crystal & symmetry & case & method & result & lab value \\
\hline
CaFeOTe & P2$_{1}$/m, no. 11 & +2% biaxial strain in the (001) plane, other dimensions held & r²SCAN & ⟨d$_{NN}$⟩ 2.319 Å; shortest Ca–X distance (X in the first shell) 2.354 Å; longest center-to-vertex distance in the Ca coordination polyhedron 2.355 Å & - \\
La$_{6}$In$_{2}$C & Fm$\bar{3}$m, no. 225 & - & GGA-PBEsol & cell volume per atom 29 Å^3/atom & - \\
MgCdS2 & Pmn21 & - & PET-OMat-S (machine-learned potential) & cell volume per atom 25 Å^3/atom & - \\
C$_{2}$H$_{4}$O$_{2}$SSe & Pc, no. 7 & at 4.5 GPa & DFT-LDA & computed bandgap energy 2.6 eV & - \\
C$_{2}$H$_{9}$N$_{4}$O$_{4}$As & Cc, no. 9 & at 0.5 GPa & r2SCAN+D3(BJ)-ATM & computed bandgap energy 5.4 eV & - \\
Ga$_{4}$B$_{3}$N$_{6}$As & R3m, no. 160 & - & PET-OMat-S (machine-learned potential) & formation energy from the elements -0.3 eV per atom & - \\
TiPbC$_{2}$ & P3m1, no. 156 & - & r2SCAN+rVV10 & ρ$_{calc}$ 6.828 g/cm3; ⟨d$_{NN}$⟩ 2.023 Å; lattice parameter along the a axis 3.556 Å; unit cell dimension c 24.79 Å; average Ti-site bond length (first coordination sphere) 2.049 Å & - \\
Ir$_{4}$Zn$_{3}$In$_{3}$ & P2/m, no. 10 & - & r²SCAN & ρ$_{calc}$ 12.34 g/cm3; ⟨d$_{NN}$⟩ 2.611 Å; lattice parameter along the a axis 5.319 Å; b-axis length 4.340 Å; unit cell dimension c 7.635 Å; conventional unit-cell parameter β 91.78 ° & - \\
TaNiP & Pnma, no. 62 & - & r²SCAN & ρ$_{calc}$ 11.74 g/cm3; ⟨d$_{NN}$⟩ 2.372 Å; lattice parameter along the a axis 6.088 Å; b-axis length 3.559 Å; unit cell dimension c 7.065 Å; average of the 12 shortest interatomic distances from the Ni site 2.622 Å & - \\
Hf$_{3}$Ta$_{2}$SbN$_{6}$ & P3m1, no. 156 & - & r²SCAN & cell volume per atom 12 Å^3/atom & - \\
Zr$_{3}$CN$_{2}$ & P$\bar{6}$m2, no. 187 & - & GGA-PBEsol & formation energy from the elements -1.5 eV per atom & - \\
In$_{2}$Ga$_{2}$GeO$_{8}$ & C2/m, no. 12 & -3% biaxial strain in the (001) plane, other dimensions held & GGA-PBEsol & CBM effective mass 0.26 m_e & - \\
Ga$_{7}$N$_{3}$As$_{4}$ & R3m, no. 160 & - & GGA-PBEsol & cell volume per atom 17 Å^3/atom & - \\
V2Sn3Se10 & P-3m1 & at 8 GPa & r2SCAN+D3(BJ) & cell volume per atom 21 Å^3/atom & - \\
PtCo$_{3}$Ga$_{4}$ & R3, no. 146 & - & LAK & density of states N(E) averaged over approximately E$_{F}$ ± 0.2 eV 0.457 states/eV per atom; electron spin polarization in an energy window around E$_{F}$ -63.69 %; maximum site-projected spin moment 1.393 μB & - \\
chalcopyrite ZnSnAs$_{2}$ & I$\bar{4}$2d, no. 122 & - & PET-OMAD-S (machine-learned potential) & cell volume per atom 25 Å^3/atom & volume 25.04 Å³/atom (diffraction) \\